{"formula": "L12 Fe3Ge", "case": "uniaxial ε_[110] = -1.5%, ε_⊥ = 0", "xc": "PET-OMat-S (machine-learned potential)", "strain energy [meV/atom]": 2.355, "uniaxial normal stress (compression negative) [GPa]": -4.309}
{"formula": "In3AlNSb3", "sg": "Pmm2", "xc": "PBE+D3(BJ)", "mean atomic volume [Å3/atom]": 28.0}
{"formula": "Cr3Ru3P2 (chromium ruthenium phosphide)", "sg": "Pm, no. 6", "case": "cell parameters taken from Mo3Ru3P2", "xc": "r2SCAN meta-GGA", "remark": "doubtful", "net magnetic moment μ [μ_B/atom]": 0.15}
{"formula": "AgReO4", "sg": "I41/a", "xc": "WC", "remark": "doubtful", "orientationally averaged effective hole mass (harmonic average) [m₀]": 2.026}
{"formula": "HfSiO4", "sg": "F-43m", "case": "-1.5% biaxial strain in the (001) plane", "xc": "DFT (PBE)", "strain energy [meV/atom]": 2.568, "direction-averaged in-plane stress σ_ip (positive for tension) [GPa]": -1.128}
{"formula": "Ge2As2Te5", "sg": "P-3m1", "case": "-1% biaxial strain in the (0001) plane", "xc": "rev-vdW-DF2", "strain energy [meV/atom]": 1.506, "direction-averaged in-plane stress σ_ip (positive for tension) [GPa]": -0.904}
{"formula": "Ba3HfTi2O9 (barium hafnium titanium oxide)", "sg": "P4mm, no. 99", "case": "uniaxial strain ∥ [001]: -2%", "xc": "DFT (PBE)", "remark": "doubtful", "orientationally averaged effective hole mass (harmonic average) [m₀]": 1.309}
{"formula": "NbWTe4 (niobium tungsten telluride)", "case": "two-dimensional (2D) nanosheet", "xc": "DFT (PBE)", "vacuum work function [eV]": 4.93}
{"formula": "NiSi2 (nickel silicide)", "sg": "Fm-3m, no. 225", "case": "+1.5% (001) biaxial strain, out-of-plane dimension fixed", "xc": "MACE-MPA-0 (machine-learned potential)", "strain energy [meV/atom]": 6.186, "direction-averaged in-plane stress σ_ip (positive for tension) [GPa]": 4.671}
{"formula": "WTaS2Se2", "sg": "P3m1, no. 156", "xc": "r2SCAN+D3(BJ)", "mass density [g/cm3]": 8.137, "average nearest-neighbor distance [Å]": 2.488, "a-axis lattice constant [Å]": 3.308, "unit-cell parameter c [Å]": 25.28, "average distance from the Ta site to its 6 nearest neighbors [Å]": 2.537}
{"formula": "GeZr2O6", "sg": "P-3m1, no. 164", "case": "cell parameters taken from HfZr2O6", "xc": "DFT (PBE)", "orientationally averaged effective hole mass (harmonic average) [m₀]": 0.998}
{"formula": "SiGe", "sg": "Ama2", "case": "-2% uniaxial strain along [010]", "xc": "MACE-MPA-0 (machine-learned potential)", "lowest optical-branch frequency at the BZ center (negative for an imaginary mode) [cm^-1]": 84.39}
{"formula": "AuCu3In4 intermetallic", "sg": "P2/m, no. 10", "xc": "PW91", "mean atomic volume [Å3/atom]": 20.5}
{"formula": "FeHf2NbO8 (iron hafnium niobium oxide)", "sg": "Cmm2, no. 35", "xc": "PET-OMat-S (machine-learned potential)", "G_H [GPa]": 91.48, "Hill-averaged Young's modulus [GPa]": 237.3, "ν_VRH": 0.297, "longitudinal wave speed c_L in a polycrystal [km/s]": 6.636, "transverse sound velocity v_t of the polycrystalline aggregate [km/s]": 3.564, "θ_D from the mean sound velocity [K]": 515.0}
{"formula": "CdPbSeTe", "sg": "P3m1, no. 156", "xc": "DFT (PBEsol)", "calculated electronic band gap [eV]": 0.56}
{"formula": "BiAl3O6", "sg": "R3", "case": "on the lattice of InAl3O6", "xc": "DFT (PBE)", "average nearest-neighbor distance [Å]": 1.909, "average distance from the Bi site to its 6 nearest neighbors [Å]": 2.372}
{"formula": "Ga4Sb3As", "sg": "Cm", "xc": "BLYP+D3", "mean atomic volume [Å3/atom]": 29.2}
{"formula": "MoTiN2", "sg": "P-6m2", "xc": "DFT (PBEsol)", "calculated electronic band gap [eV]": 0.00}
{"formula": "Pt4SiGe3", "sg": "Pm", "xc": "MACE-MPA-0 (machine-learned potential)", "mean atomic volume [Å3/atom]": 16.4}
{"formula": "In4Te2SeS", "case": "two-dimensional (2D) nanosheet, -0.75% uniaxial strain along the shortest lattice vector", "xc": "HSE06@PBE", "calculated smallest direct gap [eV]": 1.569}
{"formula": "WSeS", "sg": "Cm, no. 8", "case": "ε_biax = -2% in the (001) plane", "xc": "HSE06@PBE", "calculated smallest direct gap [eV]": 2.286, "experiment": "WSeS (alloy, P63/mmc): optical gap 1.77 eV (1 layer, micro-photoluminescence peak)"}
{"formula": "TiSSe", "case": "sheet", "xc": "DFT (PBEsol)", "electronic DOS in a window of about ±0.2 eV centered on the Fermi energy [states/eV per atom]": 0.214}
{"formula": "ReMoO6 (rhenium molybdenum oxide)", "sg": "P4mm, no. 99", "case": "cell parameters taken from WMoO6", "xc": "DFT-LDA", "electronic DOS in a window of about ±0.2 eV centered on the Fermi energy [states/eV per atom]": 0.196}
{"formula": "MgCd2ZnTe4", "sg": "Pm", "case": "at 1.5 GPa", "xc": "r2SCAN meta-GGA", "orientationally averaged effective hole mass (harmonic average) [m₀]": 0.282}